First-principles data

CdIr2Se4 (Fd-3m) by HSE06 => calculated energy gap 1.64 eV
CrV4MoO9 (P-3) by HSE06 => calculated energy gap 1.75 eV
CsSmMgSe3 (Cmcm) by HSE06 (remark: 4f levels left out) => calculated energy gap 3.23 eV
Cs2MoTeF12 (P1) by HSE06 => calculated energy gap 3.02 eV
Al2V4O13 (C2/m) by r²SCAN => calculated energy gap 1.07 eV
LiSiSe2 (P-1) by HSE06 => calculated energy gap 2.72 eV
Na2HfTe3 (C2/m) by G0W0 with spin-orbit coupling => calculated energy gap 1.67 eV
Sm2Sn2O7 (Fd-3m) by HSE06 (remark: 4f levels left out) => calculated energy gap 4.51 eV
CsSrTaO4 (Pnma) by HSE06 => calculated energy gap 5.38 eV
Ag3Cl4 (R-3m) by r²SCAN+rVV10 => calculated energy gap 0.00 eV
Mg3ZnSc8Se16 (R3m) by r²SCAN+rVV10 => calculated energy gap 1.20 eV
CaMgSi (P6_3/mmc) by r²SCAN => calculated energy gap 0.00 eV; vs experiment: CaMgSi (Pnma): band gap = 0.26 eV (photoemission)
Sr3WO6 (P21/c) by DD-RSH-CAM with spin-orbit coupling => calculated energy gap 5.91 eV
Ba3(BO3)2 (R-3c) by GW (G₀W₀@r²SCAN) => calculated energy gap 6.89 eV
Li2HfO3 (C2/m) by HSE06 => calculated energy gap 6.25 eV
Li2SnI4 (R-3m) by r²SCAN+rVV10 => calculated energy gap 2.25 eV
K4Ti9Sb6Te6 (Pm) by r²SCAN+rVV10 => calculated energy gap 0.00 eV
AgB3O5 (P2_12_12) by HSE06 => calculated energy gap 4.74 eV
Al2TeO6 (P321) by DD-r²SCANH with spin-orbit coupling => calculated energy gap 6.65 eV
MgZnSiO4 (I2_12_12_1) by HSE06 => calculated energy gap 5.38 eV
KYTe2 (R-3m) by HSE06 => calculated energy gap 1.98 eV
Ho3Pa3Hf2O16 (Im-3m) by HSE06 (remark: 4f levels left out) => calculated energy gap 4.61 eV
CdSeS (P2_13) by G0W0 with spin-orbit coupling => calculated energy gap 1.98 eV
V6GeSi (Pm-3) by r²SCAN => calculated energy gap 0.00 eV